{"compound": "monoclinic Cd3Sn3Se2Te4", "space_group": "C2/m", "method": "hybrid DFT (HSE06)", "calculated band gap [eV]": 0.0}
{"compound": "Y2CuAgSe4", "space_group": "Cm", "method": "evGW@r2SCAN", "calculated band gap [eV]": 2.5}
{"compound": "rhombohedral Sc2InYN4", "space_group": "R-3m", "method": "hybrid DFT (HSE06)", "calculated band gap [eV]": 1.7}
{"compound": "hexagonal ordered BaGe1.5Si0.5", "space_group": "P-6m2", "method": "HISS+SOC", "calculated band gap [eV]": 0.0}
{"compound": "trigonal Sc3HfAl2C2", "space_group": "P3m1", "system": "on the lattice of Sc3HfSn2C2", "method": "DFT-PBEsol", "calculated band gap [eV]": 0.0}
{"compound": "rhombohedral Ga2NAs", "space_group": "R3m", "method": "HISS", "calculated band gap [eV]": 0.0}
{"compound": "CaClI", "space_group": "P3m1", "method": "DFT (r2SCAN)", "calculated band gap [eV]": 4.3}
{"compound": "tetragonal AgGa3As2Te2", "space_group": "P-4m2", "system": "on the lattice of AgAl3As2Te2", "method": "SCAN+rVV10", "remark": "doubtful: the gap is so narrow that the bands may be crossed or inverted", "calculated band gap [eV]": 0.0}
{"compound": "monoclinic GeSe2O6", "space_group": "P2_1/c", "system": "-1% biaxial strain in the (100) plane", "experimental value": "unstrained GeSe2O6 (P21/c): band gap 5.27 eV (powder, optical diffuse reflectance)", "method": "PBEsol0", "calculated band gap [eV]": 6.6}
{"compound": "AlPOSe3", "space_group": "P1", "method": "DFT (LDA)", "calculated band gap [eV]": 1.9}
{"compound": "tetragonal NaBeP", "space_group": "P4/nmm", "method": "r2SCANh", "calculated band gap [eV]": 2.5}
{"compound": "KHBr2", "space_group": "R-3m", "method": "rSCAN", "calculated band gap [eV]": 5.1}